Compound	Symmetry	experiment	Theory	Result
Zr$_3$Nb$_2$Al$_3$	P6$_3$/mcm, #193	-	GGA-PBE	mean density of states in a window of roughly ±0.4 eV centred on E$_F$ 0.771 states/eV per atom
Hf$_4$Ni$_7$Ge$_6$	Im$\bar{3}$m, #229	-	r²SCAN	formation energy -0.6 eV/atom
zinc blende indium antimonide	-	Knoop hardness = 2.2 GPa (sphalerite, 25 g load), longitudinal speed of sound = 3.59 km/s (293 K), transverse speed of sound = 1.91 km/s (293 K), Debye temperature = 205 K (from elastic constants, ultrasonic elastic constants at low temperature)	DFT-LDA	theoretical Vickers hardness (H$_v$, empirical model) 3.221 GPa; longitudinal acoustic velocity (polycrystalline average) 3.580 km s⁻¹; v$_t$ (polycrystal) 1.913 km s⁻¹; Debye temperature from elastic constants 197.0 K
SnC$_6$	P6/mmm, #191	-	DFT-LDA	mean density of states in a window of roughly ±0.2 eV centred on E$_F$ 0.254 states/eV per atom